Crystal	Symmetry	Case	Method	Remark	Result	lab value
ZrV17B36 (zirconium vanadium boride)	P6/mmm	-	PBEsol	-	formation energy from the elements -0.80 eV atom⁻¹	-
lithium metaborate (LiBO2)	P21/c	-	r2SCAN	-	mean atomic volume 9.2 Å3/atom	volume = 9.26 Å³/atom (diffraction)
NiPt2Te2 (nickel platinum telluride)	R-3m	-	r2SCAN	-	B_0 134 GPa	-
ordered Na0.5Li0.5Hf0.5Zr1.5N3 (2-1-13)	P3112	-	PBEsol	-	surface energy 1.35 J m⁻²	-
NbCoGe	F-43m	-	PBEsol	-	modulus of elasticity in shear 105 GPa; modulus of elasticity in tension 268 GPa	-
Gd8Si4O19 (100)	P21	-	r2SCAN	-	surface energy 0.87 J m⁻²	-
ordered ZrNbSi2SbSe0.75S0.25	P4mm	-	r2SCAN	-	B_0 125 GPa	-
InGaO3	Pna21	-	r2SCAN	-	density 6.49 g/cm3; E_hull (compound itself excluded from the hull) 38 meV/atom; atomization energy per atom 4.68 eV atom⁻¹	-
Ti2GeSe (010)	Pmma	-	r2SCAN+rVV10	-	E_vac − E_F 3.95 eV	-
HgIn2S4	Fd-3m	(100) surface	r2SCAN+rVV10	may be polar	surface energy 0.66 J m⁻²	-
NpHfC2 (neptunium hafnium carbide)	R-3m	-	r2SCAN	-	density 13.01 g/cm3; E_hull (compound itself excluded from the hull) 56 meV/atom; atomization energy per atom 7.13 eV atom⁻¹; electronic density of states at the Fermi level N(E_F) 0.39 per eV per atom	-
Hf9C2N8	P-1	-	r2SCAN	-	mean atomic volume 12.3 Å3/atom	-
Ca3Au2O4	C2/m	-	r2SCAN	-	mean atomic volume 15.3 Å3/atom	-
sodium aluminate (NaAlO2)	Pna21	-	DD-RSH-CAM	-	calculated VBM–CBM gap 8.46 eV	-
NaBa4SiS4	I-4	-	r2SCAN	-	mean atomic volume 31.7 Å3/atom	-
BaCo2Si2	P21/c	-	r2SCAN	-	B_0 101 GPa	-
vanadium monosulfide (VS)	P63/mmc	-	r2SCAN	-	density 4.40 g/cm3; E_hull (compound itself excluded from the hull) -95 meV/atom; atomization energy per atom 5.13 eV atom⁻¹	density = 4.89 g/cm³ (hexagonal, theoretical density)
Rb2CO3	P21/c	-	HSE06	-	calculated smallest direct band-gap energy E_g,dir 5.61 eV; calculated electronic band gap E_g with SOC included 5.60 eV	-
Rb3W2O8 (rubidium tungsten oxide)	C2/m	-	r2SCAN	-	B_0 27 GPa	-
La3Sb2Te3	P63/mcm	-	PBEsol	-	mean atomic volume 30.8 Å3/atom	-
MgMo3S4	P1	-	r2SCAN+rVV10	-	formation energy from the elements -0.99 eV atom⁻¹	-
Hf3AsN3	R3m	-	r2SCAN	-	total magnetic moment per atom 0.00 μB/atom	-
Bi5CuMo4O20 (bismuth copper molybdenum oxide)	C2/c	-	r2SCAN	-	formation energy from the elements -1.71 eV atom⁻¹	-
Ta7Nb6Te26 (tantalum niobium telluride)	Ama2	-	r2SCAN+rVV10	-	formation energy from the elements -0.45 eV atom⁻¹	-
high-temperature hexagonal barium aluminate	-	-	r2SCAN+rVV10	-	formation energy from the elements -3.36 eV atom⁻¹	BaAl2O4 (P63): formation enthalpy = -2326 kJ/mol
ordered K0.5Na0.5GaO2	Pc	zinc substitutional on gallium (ZnGa)	r2SCAN, against HSE06's band edges	-	acceptor ionization energy ΔE_A from the valence band edge 1.98 eV; deepest defect level measured from the nearest band edge 1.98 eV	-
PbY6Ge2S14	P3	-	HSE06	-	calculated smallest direct band-gap energy E_g,dir 2.27 eV; calculated electronic band gap E_g with SOC included 2.07 eV	-
La-Pr-Ni-Ru compound LaPrNi8Ru2	Pmma	hydrogen interstitial (H(i))	r2SCAN	4f moments left out	interstitial hydrogen binding energy 0.13 eV; ΔV_rel(H_i) 0.3 Å^3; Δμ_tot of the cell upon incorporation of a single H atom -1.5 μB	-
K2VSbSe2S3	Pnma	-	r2SCAN+rVV10	-	mean atomic volume 28.5 Å3/atom	-
TiNbN2 (titanium niobium nitride)	P63/mmc	-	r2SCAN	-	B_0 306 GPa	-
ordered MgW0.5Mo0.5N2	Pbcm	-	r2SCAN	-	formation energy from the elements -1.07 eV atom⁻¹	-
CsTi3O6 (cesium titanium oxide)	Cmcm	-	r2SCAN	-	weighted surface energy of the Wulff shape 0.48 J m⁻²; largest {hkl} Wulff area fraction 49 %; Wulff shape flatness 1.89; elongation of the equilibrium morphology 1.01; Wulff shape sphericity Ψ 0.82; 5 nm particle formation energy -3.022 eV atom⁻¹	-